Calculated properties

orthorhombic PtGd [No. 62] by BEEF-vdW (remark: the magnetic order is undecided) => magnetic moment 3.56 μB/atom [experimental value: saturation moment per atom 3.35 μB (polycrystal, 4.2 K, spontaneous magnetization)]